Calculated properties

CdCu2S3SeSn [Cm] by r2SCANh => atomic volume 22 Å³/atom
FeMo4Ta5 [R-3m] by r²SCAN => atomic volume 16 Å³/atom
rutile-type O2Zr by r2SCAN+rVV10 => atomic volume 13 Å³/atom [observed: O2Zr (P21/c): volume = 11.70 Å³/atom (diffraction)]
USbAs [P4/nmm] by r2SCAN+rVV10 => atomic volume 24 Å³/atom [observed: volume = 24.32 Å³/atom (diffraction)]
Mn4FeGa [Cmmm], no spin by r²SCAN => atomic volume 11 Å³/atom
Ag2InBS4 [I-4] by HSEsol => atomic volume 20 Å³/atom
GaO64Sc15Ta16 [C2] by r²SCAN => atomic volume 12 Å³/atom
BaN3Re [C2/c] by r²SCAN => atomic volume 19 Å³/atom
F5Sr2 [Ibam] by r²SCAN => atomic volume 14 Å³/atom
Sn4TeSe3 [Pm] by r2SCAN+rVV10 => atomic volume 29 Å³/atom
α-O8Pb3V2 by r²SCAN => atomic volume 15 Å³/atom [observed: O8Pb3V2 (R-3m): volume = 16.27 Å³/atom (diffraction)]
Ta2W [I4/mmm] by r²SCAN => atomic volume 17 Å³/atom
KO6Rb3Te2 [P-3m1] by r²SCAN => atomic volume 22 Å³/atom
Ag2GaSe4Tl [I-4] by r²SCAN => atomic volume 27 Å³/atom
LaO6PdSb [P312] by r²SCAN => atomic volume 14 Å³/atom
Pt2S3 [R-3m] by r2SCAN+D4 => atomic volume 18 Å³/atom
AlAu3Pd4 [C2/m] by r²SCAN => atomic volume 16 Å³/atom
O3PrRh [Pnma] by r²SCAN => atomic volume 12 Å³/atom [observed: volume = 12.13 Å³/atom (294 K, diffraction)]
K2NiF4-type Ba2O4Sn by HSE => atomic volume 16 Å³/atom [observed: volume = 16.17 Å³/atom (diffraction)]
stannite Cu2GeHgTe4 [I-42m] by r2SCAN+rVV10 => atomic volume 28 Å³/atom
CdCu2GeS2Se2 [C2] by HSE => atomic volume 22 Å³/atom
Ag16Hg7O32Si8Ti [P1] by r²SCAN => atomic volume 14 Å³/atom
AgPrSb2 [P4/nmm] by r2SCAN+rVV10 => atomic volume 26 Å³/atom
GeSc6Se5 [C2/m] by r²SCAN => atomic volume 21 Å³/atom
Cs2GdI6Na [Fm-3m] by r²SCAN => atomic volume 47 Å³/atom
N16YZr15 [Im-3m], without spin polarization by r²SCAN => atomic volume 12 Å³/atom
HfO4Ti [P2/c], without spin polarization by r²SCAN => atomic volume 11 Å³/atom
AuY [Cmcm] by r²SCAN => atomic volume 24 Å³/atom [observed: AuY (Pm-3m): volume = 22.54 Å³/atom (diffraction)]
Rh2Sc7Te2 [Imm2] by GGA-PBEsol => atomic volume 21 Å³/atom
CuBe7Sn8As16 [I-4] by r2SCANh => atomic volume 22 Å³/atom
Rb2MnO4 [Pnma] by r²SCAN => atomic volume 18 Å³/atom
Er5GaS4 [I4/m] by r2SCAN+rVV10 => atomic volume 21 Å³/atom